DFT results

Compound; Symmetry; Case; Method; Remark; Result; lab value
CsDy₂Ag₃Te₅; Cmcm, orthorhombic; -; r2SCAN+rVV10; -; volume 30.8 Å³/atom; volume = 30.92 Å³/atom (293 K, diffraction)
MgCdSi₂P₄; I4̄, tetragonal; -; derived from G₀W₀@HSE06; -; widening of HSE06's gap by G0W0 0.40 eV; -
Ca2FeCoB2; P-4m2; -; r2SCAN; -; calculated band gap 0.00 eV; -
Pr₂CuFeO₆; P2₁/c, monoclinic; -; r2SCAN+U+rVV10; 4f levels left out; calculated band gap 0.63 eV; -
chalcopyrite copper gallium disulfide(1 1 1) slab; -; -; r2SCAN+rVV10; may be polar; surface energy 0.90 J/m2; -
Gd₃Cu₃Sb₄; I4̄3d, cubic; -; r2SCAN; -; calculated band gap 0.29 eV; -
double perovskite Sr₂ZnMoO₆; I4/m, tetragonal; -; r2SCAN; -; volume 12.4 Å³/atom; volume = 12.46 Å³/atom (diffraction)
Mn₂VGe; I4/mmm, tetragonal; double counting: fixed, bands: pbesol, kelvin: 600; PBEsol+DMFT at 600 K with a fixed double counting, paramagnetic; -; "paramagnet's gap by DMFT 0.0 eV; lasting local moment by DMFT 2.24 μB; largest instantaneous local moment along one axis by DMFT 2.88 μB"; -